Within r2SCAN+SOC, MnPd$_2$Sn in #225 is found to have a net magnetic moment of 1.09 μB/atom. In the lab, it shows a saturation moment per atom of 1.058 μB (saturation magnetisation). Pb$_4$Mg$_3$Se$_2$Te$_5$ in #160 was studied in DFT-PBEsol, where its volume equals 37.2 Å³/atom. Within DFT-PBEsol, LiTiRhPb in F-43m (remark: without LO-TO splitting) is found to have a highest zone-center phonon frequency of 388 cm-1. Mg$_3$Rh$_2$Au in #65 was studied in DFT (LDA), where its formation energy equals -0.56 eV/atom.